Simulation summary

Compound; Symmetry; System; Functional; Remark; Result; observed
NbMoTiVSi4; Pmm2; (010) plane strained biaxially by +2.4%; PBEsol+SOC; -; near-Fermi-level density of states (DOS, window half-width ≈ 0.2 eV) 0.608 states/eV per atom; -
ordered La2S1.5Te1.5; R3m; -; r2SCAN+rVV10; -; V/N 33.7 Å³ per atom; -
In2AlN3; R3; -; HSE06@PBE; -; theoretical direct gap E_g,dir 1.663 eV; -
VS2; -; sheet, in-plane uniaxial ε = +3%, ⊥ shortest lattice translation; RPBE; -; "near-Fermi-level density of states (DOS, window half-width ≈ 0.2 eV) 0.274 states/eV per atom; spin polarization near the Fermi level -13.06 %; highest spin moment of any atom 0.893 μ_B"; -
NaCuO; I4/mmm; (001) in-plane biaxial strain of +2%, no out-of-plane cell relaxation; GGA-PBEsol; -; "harmonic mean of the directional hole effective masses 3.709 m₀; energy difference ΔE with respect to the unstrained lattice 4.328 meV per atom; mean in-plane normal stress in the tension-positive convention 2.420 GPa"; -
GeO2; P6_422; -; rigid-ion Morse (force field); -; V/N 17.1 Å³ per atom; GeO2 (P42/mnm): volume = 9.23 Å³/atom (diffraction)
TaIrO4; P2_1/c; 20 GPa; HSE06@PBE; -; theoretical energy band gap 1.66 eV; -
RuCoPtSi6; Imm2; (100) in-plane biaxial strain of +1.5%, no out-of-plane cell relaxation; PET-MAD-S 1.6 (machine-learned potential); doubtful: it relaxed to a cell whose proportions differ from the given one's by over 8%; "energy difference ΔE with respect to the unstrained lattice 6.184 meV per atom; mean in-plane normal stress in the tension-positive convention 4.441 GPa"; -